Simulation summary

| crystal | symmetry | case | functional | remark | result | experimental value |
|---|---|---|---|---|---|---|
| ordered Y2Si0.5Ge0.5S | I-4m2, #119 | (100) face, film 11.3 angstroms in thickness | HSE06 | doubtful: it includes the strain energy of another functional's geometry | γ_surf 0.76 J/m2 | - |
| Mn2Ta2O7 | C2/m | - | HSE06 | not the ground state | calculated largest E_g near the Fermi energy 4.016 eV; calculated gap between the highest occupied and lowest unoccupied levels 4.016 eV; largest single-site spin moment (m_max) 4.389 μB | - |
| α-BaCu2S2 | - | - | HSE06 | - | mean atomic volume 19.6 Å³ per atom | volume = 19.51 Å³/atom (diffraction) |
| Au2CuSn4 | C2/m | neutral Sn interstitial, 28-atom cell | SG4 | - | N(E) within ~0.4 eV of E_F 0.386 states/eV per atom | - |
| Mg2IrSi2 | P4/mbm, #127 | (100) face, film 15.5 angstroms in thickness | MS1 | - | N(E) within ~0.2 eV of E_F 0.357 states/eV per atom | - |
| Mg2ScSn3 | - | slab cut parallel to the (100) plane, ~9 Å slab cut parallel to {110} of the tetragonal parent structure, with Cd occupying the outermost Mg sites | LDA | doubtful | N(E) within ~0.2 eV of E_F 0.610 states/eV per atom | - |
| Ta2Co | I4/mcm, #140 | As incorporated on the Co sublattice, 1 out of 8 | r²SCAN | - | substitutional energy -1.19 eV | - |
| YAu4 | C2/m, #12 | (001) face, film 9.4 angstroms in thickness | HSE06 | - | N(E) within ~0.2 eV of E_F 0.294 states/eV per atom | - |
| Ti2NiAl3 | P63/mmc, #194 | (10-10) face, film 13.2 angstroms in thickness | r²SCAN | - | N(E) within ~0.2 eV of E_F 0.536 states/eV per atom; spin polarization near the Fermi level -22.79 %; largest single-site spin moment (m_max) 1.108 μB | - |
| FeCo6Pd | P3m1, #156 | (11-20) face, film 6.3 angstroms in thickness | HSE12 | doubtful: it includes the strain energy of another functional's geometry | γ_surf 1.40 J/m2 | - |
| ordered GeS0.5Te0.5 | P21/m, #11 | (110) face, film 9.9 angstroms in thickness | r²SCAN | - | calculated min. direct gap 0.983 eV | - |
| TaRhNiCu | I-4m2, #119 | (100) face, film 7.6 angstroms in thickness | rMS-RPBEl | doubtful: it includes the strain energy of another functional's geometry | γ_surf 2.63 J/m2 | - |
| IrPt7 | Fm-3m, #225 | neutral Ir monovacancy, periodic cell with 32 atoms | HSE06 | - | N(E) within ~0.4 eV of E_F 1.205 states/eV per atom | - |
| VNiGa | P-6m2, #187 | (11-20) face, film 10.1 angstroms in thickness | PBEsol | - | γ_surf 2.23 J/m2 | - |
| LaCu4Al8 | Immm, #71 | neutral Cu monovacancy, 26-atom simulation cell, with respect to the elemental phases | LDA | doubtful: it includes the strain energy of another functional's geometry | formation enthalpy 1.08 eV | - |
| HfTi2SiO8 | Imm2, #44 | neutral Ti monovacancy (site 2 of 2), 48-atom simulation cell, with respect to the elemental phases | PBEsol | doubtful: the cell's symmetry or starting geometry may have kept it from a lower structure | formation enthalpy 13.89 eV | - |
| Mg5ZnGe3O12 | P1 | - | r2SCAN+D3(BJ)-ATM | doubtful: it includes the strain energy of another functional's geometry | mixing energy relative to Zn2GeO4 and Mg2GeO4 in the R-3 structure -0.981 meV atom⁻¹ | - |
| Ta3Au2 | I4/mmm, #139 | (001) face, film 22.8 angstroms in thickness | WC | doubtful: it includes the strain energy of another functional's geometry | γ_surf 2.04 J/m2 | - |
| CaYPS | R3m, #160 | - | PBEsol | - | mean atomic volume 22.5 Å³ per atom | - |
| Ti3Cu2 | I4/mmm, #139 | (110) face, film 8.7 angstroms in thickness | PET-MAD-S 1.6 (machine-learned potential) | - | γ_surf 1.97 J/m2 | - |
| SrRh5P2 | Immm, #71 | - | HSE06 | - | calculated bandgap energy 0.00 eV | - |
| Sn2Ge5Si | Pmm2 | Ga substituting for Si, 1 in 4 | HSE06 | - | calculated gap between the highest occupied and lowest unoccupied levels 0.000 eV | - |
| PdNiGe2 | P21/m | - | MACE-MPA-0 (machine-learned potential) | - | bulk modulus B 114 GPa | - |
| Cd4FeOSe4 | I-4 | (100) surface, 18.1 Å film | r2SCAN+rVV10 | - | N(E) within ~0.2 eV of E_F 0.127 states/eV per atom; spin polarization near the Fermi level -91.91 %; largest single-site spin moment (m_max) 3.423 μB | - |